| formula | symmetry | case | functional | remark | result | measured |
|---|---|---|---|---|---|---|
| MgSnSSe | R3m | (11-20) surface, 3.9 Å film | HSE06@PBE | - | theoretical band gap 3.0 eV | - |
| LuPd3 | Pm-3m | - | PBE | - | theoretical band gap 0.0 eV | band gap 0 eV (a metal, no gap) |
| ScInSi2O7 | C2 | - | LDA | - | energy of formation -3.1 eV per atom | - |
| ordered RuGe0.5Si0.5 (001) | P2_1, monoclinic | 14.3 Å slab | PBEsol | - | work function 4.6 eV | - |
| NbSiAs | P4/nmm, tetragonal | - | AM05 | - | density of states within about 0.4 eV of the Fermi level 0.244 states/eV per atom | - |
| YInN2 | P4/nmm, tetragonal | - | SCAN | - | theoretical widest gap near the Fermi level 1.135 eV; theoretical gap between filled and empty levels 1.135 eV | - |
| LaB5C (110) | P4mm, tetragonal | 5.9 Å slab | PBE | - | ionization potential 4.7 eV | - |
| InGaAl2PAs3 | Amm2, orthorhombic | Hg_Al defect, on 1 of 8 sublattice sites | PBEsol | - | lattice constant a 4.052 Å; lattice constant b 8.131 Å; lattice constant c 11.49 Å; mean distance from the doped site to its 4 nearest neighbours 2.581 Å; change in volume per atom 0.983 % | - |
| MgCd2ZnS4 | P3m1 | neutral S vacancy (next to 1 Cd and 3 Mg), 32-atom cell, from the pure elements | PBE | doubtful: it includes the strain energy of another functional's geometry | defect formation energy 3.3 eV | - |
| SnSi4C5 | R3m | neutral Sn-on-Si antisite (site 1 of 4), 40-atom cell | rev-vdW-DF2 | - | theoretical widest gap near the Fermi level 0.912 eV; theoretical gap between filled and empty levels 0.912 eV | - |
| PdTa2Te2SSe3 | - | atomically thin sheet | PBE | - | density of states within about 0.4 eV of the Fermi level 0.210 states/eV per atom; energy of mixing from PdTa2S3Se3 and PdTa2Te3Se3 as such sheets -6.909 meV/atom | - |
| GaS | R-3m | neutral S vacancy, under +2.4% of biaxial strain in the (0001) plane, 52-atom cell, S-rich | PBE+D3(BJ) | - | defect formation energy 3.3 eV | - |
| A-type Y2O3 | P-3m1 | (0001) surface, 17.7 Å film | r2SCAN | - | theoretical smallest direct gap 4.813 eV | bulk Y2O3 (Ia-3): optical gap 5.61 eV (polycrystal, Tauc analysis of the UV absorption edge) |
| 3R-MoS2 | - | atomically thin sheet, layer number N = 1 | LDA | - | mean electron mass 0.46 electron masses | - |
| GeSiN2O | Cc, monoclinic | N_i^{0} defect, 30-atom cell, chemical potentials of the pure elements | MACE-MPA-0+D3(BJ) (machine-learned potential) | - | defect formation energy 3.8 eV | - |
| Ba2TaSnO6 | Fm-3m, cubic | - | SevenNet-0 (machine-learned potential) | - | shear modulus (Hill average) 55.00 GPa; Young's modulus (Hill average) 141.0 GPa; highest zone-centre vibration of the computed cell 638.4 cm⁻¹; Poisson's ratio (Hill average) 0.282; longitudinal speed of sound in a polycrystal 5.004 km/s; transverse speed of sound in a polycrystal 2.759 km/s | - |
| PdTe2 (10-10) | P-3m1, trigonal | 14.0 Å slab | optB88-vdW | - | density of states within about 0.2 eV of the Fermi level 0.381 states/eV per atom | - |
| ordered Hf0.8Zr0.2N | Immm, orthorhombic | - | r2SCAN | - | volume 12 Å³ per atom | - |
| Ge6Si | C2/m | neutral Si vacancy, 56-atom cell, Si-rich | PET-OMat-S (machine-learned potential) | - | defect formation energy 2.2 eV | - |
| L11 PtCu | R-3m, rhombohedral | - | PBE | - | lattice constant a 2.738 Å; lattice constant c 12.88 Å | a = 2.7, c = 12.9 Å (L1_1 (rhombohedral, ordered)) |
| 2H-SnS2 | P-3m1, trigonal | atomically thin sheet, N = 4 layers | LDA | - | hole mass (harmonic mean over directions) 1.839 m_e | - |
| Hf2TiC3 | P-3m1 | - | PET-OMat-S (machine-learned potential) | - | energy of formation -0.9 eV per atom | - |
| NbN | I4_1md, tetragonal | - | PW91 | - | theoretical band gap 0.3 eV | NbN (δ, cubic, Fm-3m): band gap 0 eV (a metal, no gap) |
| ordered Mg0.5Zn0.5O | P4/mmm, tetragonal | - | PBE+D3 | doubtful: it includes the strain energy of another functional's geometry | energy of formation -2.0 eV per atom | - |